First-principles data

When SrGeO3 (Pm-3m) is measured, the bulk modulus is 203 GPa (powder, synchrotron X-ray diffraction at 22-55 GPa).
Q: What does HSE06 give for SrGeO3 (space group Pm-3m)?
A: The bulk modulus B is 194 GPa.

In experiments on LiInTe2 (I-42d), the band gap is 1.46 eV (chalcopyrite).
Task: estimate the G₀W₀@HSE06 result for chalcopyrite lithium indium ditelluride (lattice parameters and atomic positions from r2SCAN+rVV10).
Answer: computed direct band gap 2.87 eV

Q: What does r²SCAN+rVV10 give for LuCoC2 (space group Amm2)?
A: The formation enthalpy is -0.40 eV per atom.

In experiments on FeAl (Pm-3m), the formation enthalpy is -50 kJ/mol (B2).
Task: estimate the PBE+D3 result for iron monoaluminide (space group Pm-3m, cubic).
Answer: formation enthalpy -0.37 eV per atom